DFT results

HSEsol gives Ba2CoWO6 [Fm-3m] a calculated band gap of 2.7 eV. In experiments on Ba2CoWO6 (Fm-3m), the optical gap is 2.6 eV (single crystal, surface photovoltage at room temperature). HSEsol gives Ba3MgNb2O9 [P-3m1] a calculated band gap of 4.3 eV. r2SCAN0 predicts that thulium iron oxide (TmFeO3) [Pnma] (remark: 4f levels left out) has a calculated band gap of 5.2 eV. HSE gives TiOBr [Pmmn] (at the r2SCAN+U+rVV10 geometry) a calculated band gap of 2.2 eV. Experimentally, it has a band gap of 1.65 eV. r2SCAN0 gives calcium fluoride (CaF2) [Fm-3m] a calculated band gap of 10.7 eV. Measurements on it find a band gap of 12.0 eV. revPBE gives Cs2ZnGe3Se8 [P2_12_12_1] (remark: it relaxed far from the starting structure) a calculated band gap of 1.5 eV. Measurements on it find a band gap of 2.31 eV (orthorhombic). optB88-vdW predicts that PbFeO(BO3) [Pnma] has a calculated band gap of 0.3 eV. GGA-PBE predicts that CsInCl3 [I4/m] has a calculated band gap of 2.0 eV. When it is measured, the optical gap is 2.9 eV (charge-ordered distorted double perovskite, 300 K, optical absorbance in diamond anvil cell). vdW-DF-cx gives Na3Sn2ClF6 [R-3c] a calculated band gap of 3.2 eV. In the lab, Na3Sn2ClF6 (R-3c) shows an optical gap of 3.88 eV (UV-vis-NIR diffuse reflectance edge). G0W0 from r2SCAN gives Tl3AsS4 [Pnma] (geometry optimized at the r²SCAN+rVV10 level) a calculated band gap of 2.6 eV. In experiments on it, the band gap is 1.8 eV. HSE06+D3 gives Pb7O4(BO3)Br3 [C2/c] a calculated band gap of 2.7 eV. r2SCAN0 predicts that K2Ce(PO4)2 [I4_1/amd] (r²SCAN-relaxed geometry) has a calculated band gap of 4.2 eV. In the lab, K2Ce(PO4)2 (P21/c) shows a band gap of 2.46 eV (optical absorption). PBE0 gives FeI2 [P-3m1] a calculated band gap of 3.7 eV. HSEsol predicts that CuSiO3·H2O [R-3] has a calculated band gap of 4.2 eV. As measured, it has a band gap of 3.8 eV (rhombohedral dioptase, hexahydrate, powder, 300 K, UV-VIS reflectance). r2SCAN0 predicts that sillenite-type Bi12SiO20 has a calculated band gap of 4.7 eV. When it is measured, the band gap is 3.25 eV (298 K). G0W0 from PBE predicts that NdScO3 [Pnma] (on the r2SCAN structure) (remark: 4f levels left out) has a calculated band gap of 6.7 eV. When NdScO3 (Pnma) is measured, the band gap is 5.52 eV (film, ellipsometry). B3LYP gives BiPS4 [Ibca] a calculated band gap of 3.0 eV. vdW-DF-cx gives rocksalt PbTe [Fm-3m] a calculated band gap of 0.7 eV. In the lab, it shows a band gap of 0.19 eV (rock salt, 4 K, earlier experiment). HSE gives ZnSeO3 [Pbca] a calculated band gap of 5.8 eV. r2SCAN+D4 predicts that pyrochlore Sn2Ta2O7 has a calculated band gap of 1.6 eV. evGW0 predicts that orthorhombic LiGaSe2 (r²SCAN-relaxed geometry) has a calculated band gap of 4.0 eV. Experiment gives it a band gap of 3.34 eV (single crystal, 298 K). HSE06+D3 gives cesium yttrium mercury selenide (CsYHgSe3) [Cmcm] a calculated band gap of 2.4 eV. Experimentally, it has a band gap of 2.54 eV (orthorhombic, single crystal, (001) face, measured on (001) crystal face). B3LYP gives orthorhombic CaBr2 a calculated band gap of 5.9 eV. RPBE gives Ba2CuTeO6 [C2/m] (remark: it relaxed far from the starting structure) a calculated band gap of 0.8 eV. QSGW gives alpha-Al2O3 [R-3c] (r²SCAN-relaxed geometry) a calculated band gap of 11.0 eV. Experiment gives it a band gap of 9.0 eV (sapphire, 300 K). BEEF-vdW predicts that ytterbium titanium oxide (Yb2Ti2O7) [Fd-3m] has a calculated band gap of 0.0 eV. HSEsol predicts that lithium copper titanium sulfide (LiCu3TiS4) [P-43m] has a calculated band gap of 2.6 eV. In experiments on it, the band gap is 2.23 eV (powder, diffuse reflectance). G0W0 from HSE06 predicts that rubidium gold chloride (RbAuCl4) [C2/c] (geometry optimized at the r²SCAN+rVV10 level) has a calculated band gap of 4.8 eV. Experiment gives RbAuCl4 (C2/c) an optical gap of 2.37 eV (layered ABX4 type, monoclinic, powder absorption spectroscopy). r²SCAN predicts that spinel Ag2WO4 has a calculated band gap of 2.0 eV. In the lab, it shows a band gap of 3.21 eV (powder, diffuse reflectance). r²SCAN predicts that scandium chromium oxide (Sc3CrO6) [R-3] has a calculated band gap of 3.0 eV. r2SCAN0 gives 1T-ZrSe2 a calculated band gap of 2.0 eV. As measured, it has an optical gap of 1.2 eV (nominal composition, actually Se-deficient, optical measurements). HSE06+D3 gives TlAsSe2 [P2_1/c] a calculated band gap of 1.3 eV.